compound  space group  system  theory  remark  highest optical phonon frequency at Γ [cm-1]  experiment
BiSbSe3  -  nanosheet, isotropic in-plane strain of +1%  DFT (LDA)  without LO-TO splitting  201  -
nickeline (NiAs)  P63/mmc  -  DFT-PBEsol  without LO-TO splitting  332  -
orthorhombic Ga2AlSb3  Imm2  uniaxial [100] strain of +1%  MACE-MPA-0 (machine-learned potential)  without LO-TO splitting  280  -
HfTaSe4  -  nanosheet, isotropic in-plane strain of -3%  PET-OMat-S (machine-learned potential)  without LO-TO splitting  253  -
orthorhombic gallium(III) phosphide  Fmm2  -  optB88-vdW  without LO-TO splitting  416  GaP (zincblende, F-43m): highest zone-centre phonon = 365 cm⁻¹ (quoted experimental phonon frequency)
hcp platinum  -  -  PET-OMat-S (machine-learned potential)  without LO-TO splitting  179  -
tetragonal Mg4ZnO5  I4/mmm  -  rigid-ion Morse (force field)  without LO-TO splitting  683  -
monoclinic SiGe  Cm  1.5 GPa  DFT-r2SCAN  without LO-TO splitting  494  Si0.5Ge0.5 (diamond-type random alloy, Fd-3m): highest zone-centre phonon = 490 cm⁻¹ (film, 300 K, Raman scattering)
beta-sodium disulfide  -  biaxially strained by +1% in the (0001) plane, cell otherwise fixed  DFT-PBEsol  without LO-TO splitting  441  unstrained NaS (P63/mmc): highest zone-centre phonon = 450 cm⁻¹ (powder, Raman)
rhombohedral InScZnO4  R3m  -  DFT-PBEsol  without LO-TO splitting  625  -
rock-salt titanium monocarbide  Fm-3m  uniaxial [001] strain of -2%  MACE-MPA-0 (machine-learned potential)  without LO-TO splitting  515  -
monoclinic CoNi2Cu  C2/m  -  PET-OMat-S (machine-learned potential)  without LO-TO splitting  290  -
trigonal TiSiC2  P3m1  biaxially strained by +2% in the (0001) plane, cell otherwise fixed  DFT-PBEsol  without LO-TO splitting  772  -
orthorhombic Ta4RuAl11  C222  -  MACE-MPA-0 (machine-learned potential)  without LO-TO splitting  369  -
half-Heusler TiNiGe  F-43m  -  DFT-PBE  without LO-TO splitting  275  -
rhombohedral FeNi2Cu  R3m  -  EAM (force field)  without LO-TO splitting  299  -
rutile-type ferrous fluoride  -  -  SevenNet-0 (machine-learned potential)  without LO-TO splitting  365  highest zone-centre phonon = 494 cm⁻¹ (Raman)
hexagonal InVC2  P63mc  -  PET-OMat-S+D3(BJ) (machine-learned potential)  without LO-TO splitting  899  -
orthorhombic KLaTi2O6  Amm2  (001)-plane biaxial strain: +1%  DFT-r2SCAN  without LO-TO splitting  714  -
vanadium disulfide  -  nanosheet  WC  without LO-TO splitting  420  -
orthorhombic zirconium germanate  Cmmm  3 GPa  DFT-PBEsol  without LO-TO splitting  798  ZrGeO4 (I41/a) at ambient pressure: highest zone-centre phonon = 802 cm⁻¹ (powder, Raman spectroscopy)
ZrSi  Cmmm  -  DFT-PBEsol  without LO-TO splitting  329  -
orthorhombic BaPbHf2O6  Pmm2  -  MACE-MPA-0+D3(BJ) (machine-learned potential)  without LO-TO splitting  730  -
hexagonal Tl3Br2I  P-6m2  uniaxial [0001] strain of +1%  DFT-PBEsol  without LO-TO splitting  111  -